crystal, space group, case, functional, remark, result, measured
intermetallic CsYAl8, No. 12, -, PET-OMAD-S (machine-learned potential), -, formation energy per atom -0.03 eV/atom, -
HfO2 (hafnium oxide), No. 62, -, PBE, -, static εr 6.7, HfO2 (phase not stated): static permittivity 25 (gate dielectric)
stranskiite (CuZn2As2O8), -, -, PBE+U, -, maximum local spin moment 0.693 μB, -
HfTi2VO8 (hafnium titanium vanadium oxide), No. 3, -, rSCAN, -, magnetic moment 0.08 μB/atom, -
4H-Ge, No. 194, +3% (0001) biaxial strain, r²SCAN, -, cell volume per atom 24.0 A^3/atom, "unstrained Ge (Fd-3m): volume 22.64 Å³/atom (298 K, diffraction)"
NbVN2 (niobium vanadium nitride), No. 25, -, PBEsol, doubtful: it includes the strain energy of another functional's geometry, formation energy per atom -1.25 eV/atom, -
HfSnS2Se2, No. 156, -, PBE+D3(BJ), -, formation energy per atom -0.97 eV/atom, -
Ir, -, -, PBE, -, bulk modulus 355 GPa, "bulk modulus 383 GPa (fcc, powder, 300 K, diamond-anvil cell x-ray diffraction)"